Calculated properties

Task: estimate the GGA-PBEsol result for ordered SnS0.4Te0.6 (space group Cm) (biaxially strained by +1% in the (001) plane).
Answer: lattice constant a 7.524 Å, lattice constant b 4.344 Å, lattice constant c 17.40 Å, density 6.142 g/cm³, mean distance to the nearest neighbour 2.915 Å and shortest distance from S to its first shell of neighbours 2.793 Å

Task: estimate the PET-MAD-S 1.6 (machine-learned potential) result for W2Al (space group I4/mcm) (remark: without LO-TO splitting).
Answer: highest zone-center phonon frequency 553 cm-1

Task: estimate the rVV10 result for GaPSe4 (space group P-42c) (at 1.5 GPa).
Answer: lowest optical phonon at the zone centre (negative if imaginary) 46.75 cm⁻¹

Task: estimate the r²SCAN result for V5Pd (space group Cmmm) ([001] axis strained uniaxially by -0.75%) (remark: without LO-TO splitting).
Answer: highest zone-center phonon frequency 294 cm-1

Q: What does r²SCAN give for MgTaPt2 (space group P4/mmm)?
A: The lowest optical phonon at the zone centre (negative if imaginary) is 88.95 cm⁻¹.

Q: What does RS-DDH+SOC give for IF (space group Cmcm)?
A: The calculated band gap is 3.2 eV.

Q: What does MS-PBEl give for FeAsS4 (space group C2/m) (remark: not the ground state)?
A: The net magnetic moment is 0.2 μB/atom.

Task: estimate the BLYP result for SrLaAu2Ga2 (space group P-3m1).
Answer: volume 27 Å³/atom

Q: What does r²SCAN give for KPN2 (space group Fd-3m)?
A: The lowest optical phonon at the zone centre (negative if imaginary) is -222.2 cm⁻¹.

Task: estimate the HSE06 result for AgSn2Sb (space group R3m).
Answer: calculated band gap 0.0 eV

Task: estimate the r2SCAN+D3(BJ)-ATM result for hexagonal La2O3 (space group P-3m1) ([11-20] axis strained uniaxially by +1.5%).
Answer: calculated smallest direct gap 4.346 eV
Experimentally, La2O3 (C-form, Ia-3) has an optical gap of 5.6 eV (film, onset of strong absorption, UV absorption edge).

Q: What does AK13 give for ordered Sn0.2Si0.8C (space group P3m1)?
A: The mean electron effective mass is 0.41 m_e.

Q: What does GGA-PBEsol give for Zn3GaAl (space group P63mc)?
A: The volume is 15 Å³/atom.

Q: What does CHGNet 0.3.0 (machine-learned potential) give for D022 VNi3 (space group I4/mmm) (+0.8% uniaxial strain along [001])?
A: The lowest optical phonon at the zone centre (negative if imaginary) is 124.0 cm⁻¹.

Task: estimate the GGA-PBEsol result for RbBaSrO6I (space group R3) (remark: without LO-TO splitting).
Answer: highest zone-center phonon frequency 672 cm-1

Task: estimate the GGA-PBEsol result for MgSc2Sn (space group P4/mmm).
Answer: elastic Debye temperature 359.5 K

Task: estimate the r²SCAN result for LuFCl2 (space group C2/c) (at 4 GPa).
Answer: lattice constant a 8.646 Å, lattice constant b 5.513 Å, lattice constant c 6.628 Å, density 5.956 g/cm³, mean distance to the nearest neighbour 2.403 Å and shortest distance from Cl to its first shell of neighbours 2.698 Å

Q: What does r²SCAN give for CuAuSn2Sb2 (space group P-4m2)?
A: The energy of mixing from AuSnSb and CuSnSb in the F-43m structure is 9.744 meV/atom.

Q: What does LDA give for MgSiO3 (space group R32)?
A: The volume is 8 Å³/atom.
Experimentally, MgSiO3 (Pbca) has a volume of 10.39 Å³/atom (diffraction).

Q: What does PET-OMAD-S (machine-learned potential) give for GaAl2As3 (space group C222)?
A: The volume is 23 Å³/atom.

Task: estimate the M11 result for Al2Ge2O7 (space group C2/m).
Answer: calculated smallest direct gap 11.94 eV

Q: What does r²SCAN give for YPd2Ge2 (space group I4/mmm) ([100] axis strained uniaxially by +1%)?
A: The lattice constant c is 10.06 Å, the density is 8.120 g/cm³, the mean distance to the nearest neighbour is 2.618 Å, the shortest distance from Y to its first shell of neighbours is 3.249 Å, the longest distance from Y to its first shell of neighbours is 3.314 Å and the mean transverse strain is -0.287 %.

Task: estimate the LDA result for CuAuSn (space group I4/mmm) (remark: without LO-TO splitting).
Answer: highest zone-center phonon frequency 209 cm-1

Task: estimate the WC result for NiSiP (space group F-43m) (at the lattice parameters of NiAlP).
Answer: density of states within about 0.2 eV of the Fermi level 0.582 states/eV per atom, mean Fermi velocity 5.277 10⁵ m/s and largest spin moment on one atom 0.000 μB